Calculated properties

ZrSnS4 [Cm, no. 8], two-dimensional crystal, 2 layers / HSE06+D3 / EA: 6.06 eV
Ti4MnBi2 [I4/mcm, no. 140] / GGA-PBEsol / lattice parameter a: 10.39 Å / unit cell dimension c: 4.940 Å / ρ: 8.278 g/cm3 / mean distance to the closest neighbouring atom: 2.600 Å / shortest interatomic distance: 2.470 Å; vs observed: a = 10.495, c = 4.986 Å (tetragonal V4SiSb2-type, 300 K, powder X-ray diffraction)
beta-strontium orthosilicate, Re_Sr center (17-fold site), 1 in 16 / r2SCAN meta-GGA (remark: doubtful: two programs disagree under PBEsol) / highest spin moment of any atom: 1.768 Bohr magnetons
IrIn2 [I4/mcm], (101) surface, 4.3 Å film / HSE06 hybrid DFT (remark: doubtful: it includes the strain energy of another functional's geometry) / surface formation energy: 0.91 J m⁻²
Sb3Te2Se2 (110) surface [C2/m, no. 12], 12.2 Å film / optB88-vdW / workfunction: 4.30 eV
Pd3Ge4 (11-20) surface [R-3m, no. 166], 7.9 Å film / r2SCAN meta-GGA / workfunction: 4.68 eV
La3NPSb [P21/m] / SevenNet-l3i5 (machine-learned potential) / E_f: -1.42 eV/atom
CaLaAgSe3 [P2_1/m, no. 11], neutral V_Ca center, 24-atom cell / r2SCAN meta-GGA / calculated widest DOS gap near the Fermi level E_F: 1.254 eV / calculated occupied-unoccupied gap: 0.000 eV
Ca3Pd9B2Sn [P-3m1, no. 164], Cd_Ca center (12-fold site), 1 in 6 / r2SCAN meta-GGA / substitution energy E_sub: 1.12 eV
Pd8As2P (100) surface [C2/m, no. 12], 20.2 Å film / HSE06 hybrid DFT (remark: doubtful: it includes the strain energy of another functional's geometry) / surface formation energy: 1.16 J m⁻²
GdTaO4 [P2/c] / vdW-DF2 / highest spin moment of any atom: 6.758 Bohr magnetons
tungsten trioxide [P-42_1m, no. 113] / r2SCAN meta-GGA / lattice parameter a: 7.595 Å / unit cell dimension c: 3.888 Å
Ti8FeCoRh2 [I4/mmm, no. 139] / r2SCAN meta-GGA / E_f: -0.41 eV/atom
Ba3SrZr2S4Te4 [Amm2, no. 38] / PET-OMat-S+D3(BJ) (machine-learned potential) / Voigt–Reuss–Hill shear modulus: 21.14 GPa / Hill Young's modulus E_H: 55.32 GPa / frequency of the highest optical mode at Γ in the computed cell: 426.4 cm⁻¹ / formation energy referenced to the I4/mmm phases of Ba2ZrS2Te2 and Sr2ZrS2Te2: 3.060 meV per atom / Poisson's ratio (Hill): 0.308 / longitudinal wave speed c_L in a polycrystal: 3.851 km s⁻¹
RuAg2O2F4 [C2/m, no. 12] / r2SCAN+rVV10 / conduction-band effective mass: 2.87 m0
MgZr3Ti2 [P4/mmm, no. 123], neutral Zr_Mg center, 24-atom cell / r2SCAN meta-GGA / mean radial displacement of the defect's first coordination shell (positive outward): -0.041 Å / maximum displacement of a host atom from its unrelaxed position: 0.061 Å